{"compound": "YNiH4", "space_group": "Cmcm", "method": "r2SCAN meta-GGA", "average volume per atom [Å³ per atom]": 8.2}
{"compound": "WMoAs2Se2", "space_group": "Amm2", "method": "r2SCAN meta-GGA", "average volume per atom [Å³ per atom]": 20.3}
{"compound": "PO2", "space_group": "Fdd2", "method": "HSE06 hybrid DFT", "average volume per atom [Å³ per atom]": 16.1}
{"compound": "MgMn2Bi2", "space_group": "P-3m1", "method": "r2SCAN meta-GGA", "average volume per atom [Å³ per atom]": 26.0}
{"compound": "δ-UO3", "method": "r2SCAN meta-GGA", "average volume per atom [Å³ per atom]": 17.7, "experimental value": "volume 18.06 Å³/atom (diffraction)"}
{"compound": "ZnBe4S5", "space_group": "C2", "method": "HSE06 hybrid DFT", "average volume per atom [Å³ per atom]": 15.3}
{"compound": "KBaCeTaO6", "space_group": "F-43m", "method": "r²SCAN+rVV10", "average volume per atom [Å³ per atom]": 15.1}
{"compound": "GeAsSe", "space_group": "R-3m", "method": "r²SCAN+rVV10", "average volume per atom [Å³ per atom]": 22.9, "experimental value": "GeAsSe (Pnna): volume 24.94 Å³/atom (diffraction)"}
{"compound": "Hg", "space_group": "P6/mmm", "system": "NM calculation", "method": "r²SCAN+rVV10", "average volume per atom [Å³ per atom]": 25.1, "experimental value": "Hg (P21/c): volume 45.13 Å³/atom (diffraction)"}
{"compound": "AlBr3", "space_group": "R-3", "method": "HSE06+D3", "average volume per atom [Å³ per atom]": 26.0, "experimental value": "AlBr3 (P21/c): volume 34.16 Å³/atom (293 K, diffraction)"}
{"compound": "TiGe", "space_group": "Cmcm", "method": "r2SCAN meta-GGA", "average volume per atom [Å³ per atom]": 16.0}
{"compound": "Ti6RuAs", "space_group": "Pm-3", "method": "r2SCAN meta-GGA", "average volume per atom [Å³ per atom]": 15.7}
{"compound": "Zn2(TeO3)Cl2", "space_group": "P21/c", "method": "r²SCAN+D4", "average volume per atom [Å³ per atom]": 19.3, "experimental value": "Zn2(TeO3)Cl2 (Pccn): volume 19.34 Å³/atom (123 K, diffraction)"}
{"compound": "TaWN2", "space_group": "P-6m2", "method": "r2SCAN meta-GGA", "average volume per atom [Å³ per atom]": 10.5}
{"compound": "Ga7Zr3N9", "space_group": "P3m1", "method": "r2SCAN meta-GGA", "average volume per atom [Å³ per atom]": 12.2}
{"compound": "LiCoAs", "space_group": "P4/nmm", "method": "r2SCAN meta-GGA", "average volume per atom [Å³ per atom]": 14.3}
{"compound": "RaPt2O4", "space_group": "I41/a", "method": "r2SCAN meta-GGA", "average volume per atom [Å³ per atom]": 15.6}
{"compound": "LiGa", "space_group": "Fd-3m", "method": "r2SCAN meta-GGA", "average volume per atom [Å³ per atom]": 14.7, "experimental value": "volume 14.67 Å³/atom (diffraction)"}
{"compound": "TcAlB", "space_group": "Cmcm", "method": "r2SCAN meta-GGA", "average volume per atom [Å³ per atom]": 11.1}
{"compound": "YNbCo2Ge2Si2", "space_group": "Pmma", "method": "r2SCAN meta-GGA", "average volume per atom [Å³ per atom]": 15.5}
{"compound": "LiCa2RhN2", "space_group": "Pmmm", "method": "r2SCAN meta-GGA", "average volume per atom [Å³ per atom]": 16.2}
{"compound": "Rb2TlSbI6", "space_group": "I4/m", "method": "r²SCAN+rVV10", "average volume per atom [Å³ per atom]": 46.0}
{"compound": "RbGeBr3", "space_group": "R-3c", "method": "r²SCAN+rVV10", "average volume per atom [Å³ per atom]": 32.2, "experimental value": "RbGeBr3 (Pna21): volume 34.80 Å³/atom (diffraction)"}
{"compound": "orthorhombic Cd2SnO4", "method": "r2SCAN meta-GGA", "average volume per atom [Å³ per atom]": 12.7, "experimental value": "volume 12.51 Å³/atom (diffraction)"}
{"compound": "SrPd2Tl2", "space_group": "I4/mmm", "method": "DFT (PBEsol)", "average volume per atom [Å³ per atom]": 24.6}
{"compound": "K3(PF6)2I", "space_group": "R-3c", "method": "r²SCAN+rVV10", "average volume per atom [Å³ per atom]": 16.4}
{"compound": "RbMnS2", "space_group": "C2/c", "method": "r²SCAN+rVV10", "average volume per atom [Å³ per atom]": 27.4}
{"compound": "Zn5Zr2Se4Cl10", "space_group": "P2", "method": "HSE06+D3", "average volume per atom [Å³ per atom]": 24.3}
{"compound": "Mn2TiGa", "space_group": "Fm-3m", "method": "r2SCAN meta-GGA", "average volume per atom [Å³ per atom]": 14.2}
{"compound": "Lu4C3", "space_group": "I-43d", "method": "r2SCAN meta-GGA", "average volume per atom [Å³ per atom]": 15.6}
{"compound": "ZnInGa3", "space_group": "I4mm", "method": "r2SCAN meta-GGA", "average volume per atom [Å³ per atom]": 19.4}
{"compound": "Zr2NH", "space_group": "P3m1", "method": "r2SCAN meta-GGA", "average volume per atom [Å³ per atom]": 12.5}